Li2RhF6 (P42/mnm): calculated and measured properties

Volume
- calculated, PBE: 11.36 Å³/atom
- calculated, r2SCAN: 10.67 Å³/atom
- experiment: 10.83 Å³/atom (diffraction)